{"formula": "BMn", "sg": "#63", "case": "C substituting for B (CB), dopant: C, 8.33%", "xc": "PBEsol+DMFT", "largest local d moment surviving at long times in the paramagnet [μ_B]": 1.174, "largest instantaneous d-shell moment m_inst [μ_B]": 2.187}
{"formula": "NiPtRuV", "sg": "#47", "case": "Nb substituting for vanadium (Nb_{V}), on 1 of 8 sublattice sites", "xc": "HSE", "substitution energy [eV]": -0.53}
{"formula": "MoS2Se2W", "sg": "#25", "case": "F substituting for S (FS) (next to 1 Mo and 2 W), on 1 of 8 sublattice sites", "xc": "GGA-PBEsol", "total spin magnetic moment of the cell [μ_B]": 1, "highest spin moment of any atom [μ_B]": 0.826}
{"formula": "AlMg2NaS2Se2", "sg": "#42", "xc": "HSE", "CBM effective mass [m0]": 0.26}
{"formula": "Mo5Se8Te2", "sg": "Cm", "xc": "rVV10", "V/N [Å³ per atom]": 22.5}
{"formula": "Cu3TaTe4", "sg": "P-43m", "case": "Bi substituting for Te, 1 in 16", "xc": "HSE", "remark": "doubtful: it includes the strain energy of another functional's geometry", "substitution energy [eV]": 2.20}
{"formula": "Nb6CuAsP", "sg": "P-6", "xc": "AM05", "remark": "doubtful: the cell and its end members may not have kept one structure", "mixing energy relative to Nb6CuP2 and Nb6CuAs2 in the P-62m structure [meV/atom]": -24.37}
{"formula": "AgO2Rb", "sg": "#15", "case": "(100)-oriented surface, 13.1 Å thin film", "xc": "r²SCAN", "ionisation energy [eV]": 5.03}
{"formula": "CCsNSe", "sg": "#62", "case": "(100)-oriented surface, 8.1 Å thin film", "xc": "HSE", "⟨dNN⟩ [Å]": 1.838, "slab thickness d between the centres of the outermost atoms [Å]": 7.774, "minimum nearest-neighbour distance [Å]": 1.173}
{"formula": "HfTiN2", "sg": "P63/mmc", "case": "(11-20) surface, 7.7 Å film", "xc": "GGA-PBEsol", "surface energy γ [J/m²]": 2.92}
{"formula": "kotulskite (PdTe)", "sg": "P63/mmc", "case": "(10-10) surface, 10.8 Å film", "xc": "r²SCAN", "⟨dNN⟩ [Å]": 2.759, "slab thickness d between the centres of the outermost atoms [Å]": 9.418, "minimum nearest-neighbour distance [Å]": 2.740}
{"formula": "Hf4S10Zr", "sg": "#164", "case": "Ta substituting for Hf (TaHf) (site 2 of 2), on 1 of 12 sublattice sites", "xc": "HSE06+D3(BJ)", "calculated width of the largest electronic gap close to EF [eV]": 1.122, "calculated energy gap between occupied and unoccupied states [eV]": 0.000}
{"formula": "IrTe6Br3", "sg": "R-3c", "case": "Pd substituting for Ir, 1 in 4", "xc": "DFT-LDA", "calculated width of the largest electronic gap close to EF [eV]": 0.906, "calculated energy gap between occupied and unoccupied states [eV]": 0.000}
{"formula": "Al2GaLa2Si3", "sg": "#6", "xc": "GGA-PBEsol", "remark": "doubtful", "mixing energy relative to La2GaAl5 and La2GaSi5 in the Amm2 structure [meV/atom]": -22.72}
{"formula": "Rb2ReCl6", "sg": "Fm-3m", "case": "(111) surface, 5.7 Å film", "xc": "r²SCAN", "remark": "not the ground state", "magnetization M [Bohr magnetons per atom]": 0.33}
{"formula": "Sc4PtCu2Al", "sg": "R-3m", "case": "(11-20) surface, 11.5 Å film", "xc": "GGA-PBEsol", "DOS within ~0.2 eV of EF [states/eV per atom]": 0.818}
{"formula": "monoclinic AsFeO4", "sg": "#14", "xc": "PBEsol+DMFT", "remark": "not the ground state", "largest local d moment surviving at long times in the paramagnet [μ_B]": 4.704, "largest instantaneous d-shell moment m_inst [μ_B]": 4.732}
{"formula": "AgCuO2", "sg": "#14", "xc": "MACE-MPA-0 (machine-learned potential)", "V/N [Å³ per atom]": 12.4, "expt.": "volume = 11.88 Å³/atom (diffraction)"}
{"formula": "Fe4Mn", "sg": "#139", "xc": "MEAM (force field)", "min. optical phonon freq. at Γ (imag. as negative) [cm-1]": 162.3}
{"formula": "CaGaPd6Sr", "sg": "#8", "xc": "GGA-PBEsol", "V/N [Å³ per atom]": 18.1}
{"formula": "Ba2Au4Ga3Sb", "sg": "C222", "case": "K substituting for Ba, 1 in 6", "xc": "GGA-PBEsol", "DOS within ~0.4 eV of EF [states/eV per atom]": 0.456}
{"formula": "CoGa6Ni2", "sg": "#164", "case": "Fe substituting for Ni (FeNi), on 1 of 8 sublattice sites", "xc": "GGA-PBEsol", "DOS within ~0.4 eV of EF [states/eV per atom]": 0.525, "spin polarization around the Fermi energy [%]": -2.50, "highest spin moment of any atom [μ_B]": 1.170}
{"formula": "PbFCl-type BaFI", "case": "(100)-oriented surface, 4.6 Å thin film", "xc": "GGA-PBEsol", "⟨dNN⟩ [Å]": 2.844, "slab thickness d between the centres of the outermost atoms [Å]": 4.054, "minimum nearest-neighbour distance [Å]": 2.553}
{"formula": "GeSi2", "sg": "#194", "case": "Sb substituting for Ge (SbGe), on 1 of 12 sublattice sites", "xc": "rSCAN", "remark": "doubtful: it includes the strain energy of another functional's geometry", "substitution energy [eV]": 1.12}
{"formula": "Y2Al3Si2", "sg": "C2/m", "case": "(100) surface, 9.9 Å film", "xc": "GGA-PBEsol", "surface energy γ [J/m²]": 1.40}
{"formula": "VTe5", "sg": "Cmcm", "case": "sheet, 1 layer", "xc": "r2SCAN+D3(BJ)", "energy of cleavage [J/m²]": 0.31}
{"formula": "CaMg2Rh", "sg": "Pnma", "case": "(010) surface, 7.8 Å film", "xc": "r²SCAN", "DOS within ~0.2 eV of EF [states/eV per atom]": 0.463}
{"formula": "Pb5CdSe3Te3", "sg": "P1", "case": "neutral Pb vacancy (next to 5 Se and 1 Te), 24-atom cell, from the pure elements", "xc": "r²SCAN", "defect formation energy [eV]": 2.25}
{"formula": "AsBiMg2O6", "sg": "#63", "case": "P substituting for O (PO) (3-fold site), dopant: P, 4.17%", "xc": "r²SCAN", "total spin magnetic moment of the cell [μ_B]": 1, "highest spin moment of any atom [μ_B]": 0.380}
{"formula": "CaCuBi", "sg": "F-43m", "case": "(110) surface, 7.0 Å film", "xc": "optB88-vdW", "conduction band minimum below the vacuum level [eV]": 3.70}
{"formula": "Ge2Si2Ti5W", "sg": "#65", "case": "(100)-oriented surface, 3.5 Å thin film", "xc": "GGA-PBEsol", "DOS within ~0.2 eV of EF [states/eV per atom]": 1.368}
{"formula": "Li2N5Ta3", "sg": "#12", "case": "(001)-oriented surface, 9.6 Å thin film", "xc": "r²SCAN", "DOS within ~0.2 eV of EF [states/eV per atom]": 0.172}